DFT results

Ba$_{2}$TiSnO$_{6}$ (#225) was studied in r2SCAN+rVV10, where its volume equals 13.3 Å^3/atom. Within r²SCAN, DyGaO3 (P63cm) is found to have a volume of 12.3 Å^3/atom. Ba2CaWO6 (I4/m) was studied in r²SCAN, where its volume equals 14.8 Å^3/atom. Measurements on Ba2CaWO6 (I4/m) find a volume of 14.76 Å³/atom (diffraction). ZnGeCl$_{4}$ (#11) was studied in r2SCAN+D4, where its volume equals 27.7 Å^3/atom. Within r2SCAN+rVV10, PI$_{3}$ (#173) is found to have a volume of 39.5 Å^3/atom. half-Heusler MgPdSb (#216) was studied in r2SCAN+rVV10, where its volume equals 20.6 Å^3/atom. InPb (#187) was studied in r²SCAN, where its volume equals 29.0 Å^3/atom. Mo$_{2}$Si$_{3}$As (#99) was studied in r²SCAN, where its volume equals 14.0 Å^3/atom. Within r²SCAN, LaBiAl$_{2}$O$_{6}$ (#146) is found to have a volume of 10.9 Å^3/atom. Within r2SCAN+rVV10, LiInSe$_{2}$ (#166) is found to have a volume of 21.3 Å^3/atom. Within r2SCAN+rVV10, NiPtTe$_{2}$ (#160) is found to have a volume of 21.4 Å^3/atom. CaZn$_{2}$SiH$_{2}$ (#164) was studied in r²SCAN, where its volume equals 14.9 Å^3/atom. Within r2SCANh, BaAs2Te2S2 (P-1) is found to have a volume of 32.4 Å^3/atom. CaTiO$_{3}$ (#127) was studied in r²SCAN, where its volume equals 11.2 Å^3/atom. Experiment gives CaTiO3 (Pnma) a volume of 11.17 Å³/atom (diffraction). RhPb (#194) was studied in r²SCAN, where its volume equals 20.6 Å^3/atom. Experiment gives RhPb (P6/mmm) a volume of 20.61 Å³/atom (diffraction). Within r²SCAN, CaZn2AsP (P21/m) is found to have a volume of 19.9 Å^3/atom. Within r²SCAN, Na$_{2}$Mg(CO$_{3}$)$_{2}$ (#147) is found to have a volume of 11.4 Å^3/atom. Experiment gives Na2Mg(CO3)2 (R-3) a volume of 10.52 Å³/atom (diffraction). Within r²SCAN, Ba$_{6}$P$_{2}$NCl$_{3}$ (#12) is found to have a volume of 33.0 Å^3/atom. Within vdW-DF-cx, LuSI (#59) is found to have a volume of 31.8 Å^3/atom. SmZr$_{2}$F$_{11}$ (#72) was studied in r²SCAN, where its volume equals 15.0 Å^3/atom. Within r²SCAN, LiGaSi$_{2}$O$_{6}$ (#5) is found to have a volume of 13.1 Å^3/atom. Experimentally, LiGaSi2O6 (P21/c) has a volume of 10.03 Å³/atom (125 K, diffraction). Within r²SCAN, RbCuH2 (Immm) is found to have a volume of 17.3 Å^3/atom. L21 Ru$_{2}$TiGe was studied in r²SCAN, where its volume equals 13.8 Å^3/atom. Li$_{6}$BeO$_{4}$ (#215) was studied in r²SCAN, where its volume equals 8.3 Å^3/atom. Within r2SCAN+rVV10, rhombohedral Sn3AsBr3 (R3m) is found to have a volume of 31.8 Å^3/atom. Within HSE06, Na$_{4}$Ag$_{2}$Se$_{3}$ (#44) is found to have a volume of 26.8 Å^3/atom. Within HSE06, CaGaSiN$_{3}$ (#8) is found to have a volume of 12.0 Å^3/atom. Cs$_{2}$Mo$_{2}$O$_{7}$ (#64) was studied in r²SCAN, where its volume equals 20.5 Å^3/atom. In experiments on Cs2Mo2O7 (P21/c), the volume is 19.39 Å³/atom (293 K, diffraction). PtZrSe4 (P2/c) was studied in r2SCAN+rVV10, where its volume equals 23.8 Å^3/atom. Within PBEsol, Co$_{2}$BeAl (#225) is found to have a volume of 10.0 Å^3/atom. Within r²SCAN, Li2MgSb (F-43m) is found to have a volume of 20.6 Å^3/atom. Li$_{3}$MgPtAu$_{3}$ (#166) was studied in r²SCAN, where its volume equals 15.0 Å^3/atom.